DFT results

Compound; Space group; measured; Theory; Result
CsAlTeS; C2, no. 5; -; HSEsol; calculated energy band gap 3.49 eV
iron(III) chloride; P6₃/mcm, no. 193; FeCl3 (R-3): ordered moment 4.3 μB (for Fe, 4.2 K, neutron diffraction); r²SCAN+rVV10; "maximum local magnetic moment 3.93 μB; μ_0M_s 0.00 T; magnetic energy difference ΔE = E_other − EFM (lowest-energy other order) -34 meV per magnetic atom"